Simulation summary

MoCu3 in P63/mmc by PBEsol => formation energy from the elements 0.34 eV atom⁻¹
tetragonal Bi2O2Se (bismuth oxyselenide) in I4/mmm, +1.5% uniaxial strain along [100], other dimensions held by OFR2 => hole effective mass mh* harmonically averaged over directions 0.520 m0; vs experimental value: unstrained Bi2O2Se (I4/mmm): hole mass = 0.3 m_e (single crystal, transverse, ARPES)
Fe5CoPt4 in Cmmm by SevenNet-l3i5 (machine-learned potential) (remark: without LO-TO splitting) => top zone-centre optical mode 255 cm⁻¹
tetragonal Sc2AsBi in P4/mmm by PBEsol => mean density of states in a window of roughly ±0.2 eV centred on EF 0.154 states/eV per atom, mean Fermi speed 5.813 10⁵ m/s, polycrystalline shear modulus in the Voigt-Reuss-Hill approximation 42.97 GPa, Young's modulus E in the Hill approximation 108.6 GPa, elastic constant C11 130.9 GPa, elastic constant C12 71.43 GPa
Sc6CrIr5 in Immm by PET-OMat-S (machine-learned potential) => polycrystalline shear modulus in the Voigt-Reuss-Hill approximation 60.27 GPa, Young's modulus E in the Hill approximation 158.2 GPa, Poisson's ratio (Voigt–Reuss–Hill average) 0.312, polycrystalline longitudinal elastic wave velocity vl 4.601 km s⁻¹, transverse elastic wave velocity in the polycrystal 2.404 km s⁻¹, Debye temperature derived from elastic moduli 311.2 K
In3Al2P2N2As in Pm, +3% uniaxial strain along [001] by PET-OMat-S (machine-learned potential) => energy difference ΔE with respect to the unstrained lattice 7.205 meV per atom, uniaxial stress (tension positive) 3.828 GPa
GdZnGa in P63/mmc by r²SCAN => formation energy from the elements -0.61 eV atom⁻¹
cubic HfBi in P2_13 by mBEEF => formation energy from the elements -0.24 eV atom⁻¹
rhombohedral CdZnTe2 in R3m, -3% biaxial strain in the (0001) plane by bond-order (force field) => volume per atom 29.5 Å3/atom
ScAgV2O7 in C2 by HSE06 => calculated minimum vertical band gap 3.707 eV
rhombohedral elemental phosphorus, -0.5% uniaxial strain along [1-100] by rev-vdW-DF2 => volume per atom 16.1 Å3/atom; vs experimental value: unstrained P (Cmce): volume = 19.03 Å³/atom (293 K, diffraction)
tetragonal MgZn3Se4 in P-4m2, on the lattice of CdZn3Se4 by PBEsol => polycrystalline shear modulus in the Voigt-Reuss-Hill approximation 23.94 GPa, Young's modulus E in the Hill approximation 62.74 GPa, elastic constant C11 95.61 GPa, elastic constant C12 25.36 GPa, elastic constant C13 44.67 GPa